First-principles data

ordered Ba1.5Sr0.5NiAsO6 [P-4m2]
functional: v2-sregTM
calculated bandgap: 0.00 eV

ZrTe3 [P4/mmm]
functional: hybrid DFT (HSE06)
calculated bandgap: 0.00 eV
experimental value: ZrTe3 (monoclinic, P21/m): band gap = 0 eV (a metal, no gap)

Zn4Cd2Se3Te3 [P3m1]
functional: DFT (LDA)
calculated bandgap: 0.00 eV

Cr2OSBr2 [Pmmn], at p = 1.5 GPa
functional: PBEsol+DMFT
calculated bandgap: 1.00 eV

LuNi4Ga2Al [R-3m]
functional: DFT (LDA)
calculated bandgap: 0.00 eV

CdMg3CsSb3 [Pmm2]
functional: SCAN0
calculated bandgap: 1.97 eV

IrCoLaAsP [C222]
functional: hybrid DFT (HSE06)
calculated bandgap: 0.00 eV

ZrSnO3 [Amm2], +1% biaxial (010) strain at constant perpendicular cell length
functional: DD-r²SCANH
calculated bandgap: 3.40 eV

Sc2CdO4 [Fd-3m], at p = 4 GPa
functional: GW (G0W0 from PBE)
calculated bandgap: 4.40 eV

β-tin selenide, under biaxial strain of -3% in the (001) plane
functional: r²SCAN+rVV10
calculated bandgap: 0.23 eV
experimental value: unstrained SnSe (orthorhombic (GeS-type, Pnma)): band gap = 0.89 eV (single crystal, 300 K, optical absorption)

In4Te2SeS [R3m], +2.25% biaxial strain in the (0001) plane
functional: HSE06+D3
calculated bandgap: 0.65 eV

Al12CuCo [R-3]
functional: DFT (r2SCAN)
calculated bandgap: 0.00 eV

ordered Ge6.5Si0.5C [Cm], -1% strain applied along the [001] axis
functional: HISS
calculated bandgap: 0.00 eV

MgHgBe2Te4 [R3m]
functional: PBE0
calculated bandgap: 2.33 eV

NiCo [Pmma], at p = 5 GPa
functional: HSE12
calculated bandgap: 0.00 eV

wurtzite SiGe [P63mc]
functional: HSE06@PBE
calculated bandgap: 0.97 eV
experimental value: Si0.5Ge0.5 (alloy, amorphous): optical gap = 1.43 eV (film, hydrogenated a-Si,Ge:H, about 50 at.% Ge, magnetron sputtered, Tauc plot)